First-principles data

compound	space group	system	method	calculated band gap [eV]	observed
2H-WTe2	P63/mmc	-	HSE06@PBE	1.17	WTe2 (1T'): band gap = 0.06 eV (monolayer, film, epitaxial, approximate, spin-orbit gap, STS and ARPES)
TiHfSrBaO₆	Pmmm	-	GGA-PBEsol	2.24	-
3R-NbS₂	-	atomically thin sheet, thickness of 3 layers	RPBE	0.00	bulk NbS2 (2H, P63/mmc): band gap = 0 eV (a metal, no gap)
chalcopyrite MgSiN₂(110) slab	-	8.1-Å-thick slab	PBE+D3(BJ)	2.51	bulk MgSiN2 (Pna21): band gap = 5.6 eV (X-ray emission and absorption)
RuO₂(001) slab	P4₂/mnm	20.1-Å-thick slab	GGA-PBE	0.00	bulk RuO2 (P42/mnm): band gap = 0 eV (a metal, no gap)
MgZnO2	-	(010) film, about 11 Å thick ({10-10} on the underlying hexagonal axes), with Cd for the outermost Mg	GGA-PBEsol	0.65	-
Li3InGa	R3m	(11-20) surface, 11.5 Å film	RPBE	0.00	-
SiGe	R-3m	-	HSE	1.02	Si0.5Ge0.5 (alloy, amorphous): optical gap = 1.45 eV (film, hydrogenated a-Si,Ge:H, about 50 at.% Ge, glow discharge, Tauc plot)